First-principles data

| crystal | symmetry | system | measured | method | remark | result |
|---|---|---|---|---|---|---|
| ErAgSi | P-62m | - | - | HSE | - | net magnetization 1.01 μB per atom |
| La2NiPtO6 | P21/c | - | - | GGA-PBEsol | without LO-TO splitting | highest phonon wavenumber at q = 0 (without LO–TO splitting) 566 1/cm |
| (100)-oriented ordered Ga0.4Al0.6P surface | C2 | 12.9 Å thick | - | r²SCAN | - | CBM depth below vacuum 4.56 eV |
| Ca1 Pt2 Si1 Zn1 | P4/nmm | neutral V_Pt (5-fold site), 30-atom simulation cell | - | GAM | - | electronic density of states near the Fermi level (within about 0.4 eV) 0.490 states/eV per atom |
| Ca3AgGa3Sn2 | P-62m | (10-10) surface, 12.5 Å film | - | r²SCAN | - | γ_surf 0.79 J m-2 |
| BaPbZr2O6 | Cm | - | - | r2SCANh | - | computed width of the largest electronic gap close to EF 4.769 eV; computed electronic gap between occupied and empty levels 4.769 eV |
| Hf5 Ni1 Ru4 | P4/mmm | - | - | MACE-MPA-0 (machine-learned potential) | - | lowest optical phonon frequency at Γ (imaginary shown as negative) 40.39 1/cm |
| Mg5Hf3 | P4/mmm | (110) surface, 4.4 Å film | - | r²SCAN | - | average nearest-neighbor distance ⟨dNN⟩ 2.996 angstrom; film thickness t from the outermost nuclear positions 2.159 angstrom; min. internuclear distance 2.914 angstrom |
| As1 Ga4 In1 P4 | Imm2 | Sn_Ga (site 3 of 4), 1 in every 12 substituted | - | LDA | doubtful: it includes the strain energy of another functional's geometry | substitution energy 1.65 eV |
| Ge1 I2 La2 | R-3m | - | volume 37.51 Å³/atom (diffraction) | HSE06+D3 | - | cell volume per atom 38.1 Å³ per atom |
| ordered Ge0.25Si0.75 | Pmmn | neutral Si_Ge, supercell size: 32 atoms, chemical potential limit: Si-rich | - | mBEEF | doubtful: it includes the strain energy of another functional's geometry | energy of formation 0.02 eV |
| (110)-oriented ordered Ga0.2Al0.8N surface | I4/m | 18.3 Å thick | - | LDA | doubtful: it includes the strain energy of another functional's geometry | γ_surf 2.50 J m-2 |
| ZnIn2TiO6 | R3 | neutral In vacancy (site 2 of 2), 40-atom cell | - | r2SCAN+D3(BJ)-ATM | - | net spin magnetisation per cell 3 μB; largest single-site spin moment (m_max) 0.601 μB |
| (110)-oriented Ga2 Mg1 surface | I4/mmm | 6.4 Å thick | - | r2SCAN+SOC | - | E_vac − EF 3.91 eV |
| (10-10)-oriented Al1 O3 Si1 surface | P-31m | 16.4 Å thick | - | GGA-PBEsol | - | ionization potential (IP) 5.92 eV |
| Ni2 Pd1 Se2 | C2/m | - | - | r²SCAN | - | electronic density of states near the Fermi level (within about 0.4 eV) 0.708 states/eV per atom |
| Mn1 Rh1 Si1 | Pnma | Ni_Rh, Ni doping level: 12.5% | - | GGA-PBEsol | - | a-axis length 5.830 angstrom; unit cell dimension b 3.742 angstrom; lattice constant c 7.144 angstrom; ⟨dNN⟩ (dopant site, 4-fold coordination) 2.309 angstrom; relative variation of the volume per atom -1.688 % |
| (001)-oriented Cu1 O8 P2 Sr2 surface | C2/m | 18.8 Å thick | - | GGA-PBEsol | not the ground state | net magnetization 0.08 μB per atom |
| ZrPt2Si2 | P4/nmm | (100) surface, 3.9 Å film | - | HSE | - | computed band gap 0.00 eV |
| B3 Ir1 | P63/mmc | neutral V_Ir, supercell size: 32 atoms, chemical potential limit: Ir-rich | - | r2SCAN+D3(BJ)+SOC | - | energy of formation 0.45 eV |
| Y4PtIn3 | P4/mmm | - | - | GGA-PBEsol | without LO-TO splitting | highest phonon wavenumber at q = 0 (without LO–TO splitting) 182 1/cm |
| Ca1 La4 Mg1 Zn6 | I4/mmm | - | - | HSE | - | compression modulus 42 GPa |
| Al4 Cu2 Ni1 Ru1 | Amm2 | Zn_Al (site 1 of 2), 1 in every 16 substituted | - | GGA-PBEsol | - | substitution energy 0.61 eV |
| As5 Ga5 In1 P1 | Pm | Cd_Ga (site 4 of 5), 1 in every 10 substituted | - | HSE | - | computed width of the largest electronic gap close to EF 0.890 eV; computed electronic gap between occupied and empty levels 0.000 eV |
| (110)-oriented Ni1 Ru4 Y5 surface | P4/mmm | 9.5 Å thick | - | optB86b-vdW | doubtful | electronic density of states near the Fermi level (within about 0.2 eV) 0.973 states/eV per atom |
| N1 Ta2 | P-31m | Sr_Ta, 1 in every 18 substituted | - | r²SCAN | - | a-axis length 5.339 angstrom; lattice constant c 4.971 angstrom; ⟨dNN⟩ (dopant site, 3-fold coordination) 2.358 angstrom; relative variation of the volume per atom 2.781 % |
| Cu6 O8 Sc1 | Fm-3m | - | - | HISS | - | electronic density of states near the Fermi level (within about 0.4 eV) 0.327 states/eV per atom |
| Nb2Rh5Pt5 | C2/m | - | - | GGA-PBEsol | - | electronic density of states near the Fermi level (within about 0.4 eV) 0.861 states/eV per atom; Voigt–Reuss–Hill shear modulus 137.9 GPa; E_Hill 355.7 GPa; Poisson's ratio (Voigt–Reuss–Hill average) 0.289; speed of sound (longitudinal, polycrystalline) 5.419 km s⁻¹; isotropic aggregate VS 2.950 km s⁻¹ |
| TiCoRhAl | I-4m2 | - | - | r²SCAN | - | cell volume per atom 13.3 Å³ per atom |
| In1 Ru1 Zr1 | - | (010)-cut slab, ~12 Å slab cut parallel to {001} of the tetragonal parent structure, with Cd occupying the outermost In sites | - | HSE12s | - | electronic density of states near the Fermi level (within about 0.2 eV) 0.708 states/eV per atom |
| Al3 As1 In1 P3 | Pmm2 | neutral V_P (site 3 of 3), 64 atoms per supercell, pure elements as reference | - | r2SCAN+D4 | - | energy of formation 4.89 eV |
| Zr3CoAl3Sn2 | P-62m | (10-10) surface, 12.1 Å film | - | r²SCAN | - | E_vac − EF 3.77 eV |